First-principles data

Compound	Space group	Case	Method	Calculated band gap Eg [eV]	measured
Ni3Co3Mo4	P3m1	-	DFT (r2SCAN)	0.0	-
Lu2Si2O7	C2/m	-	hybrid DFT (HSE06)	6.5	optical gap 7.15 eV (10 K, exciton peak in synchrotron VUV luminescence excitation)
In3ScSe4Te2	Cm	lattice parameters set to ScSb3Se4Te2 values	HSE06+D3(BJ)	0.6	-
Sr2LiAgIn4Pb2	Amm2	-	HSE03	0.0	-
CTe2	Pbcn	pressure: 0.5 GPa	GW (G0W0@r2SCAN)	1.8	-
Li2CuCl3	I4/mmm	-	hybrid DFT (HSE06)	3.1	-
RbInP	C2/m	-	hybrid DFT (HSE06)	1.1	-
In6TeSe2S3	P3m1	-3% uniaxial deformation along [11-20], cell otherwise fixed	DFT (r2SCAN)	0.2	-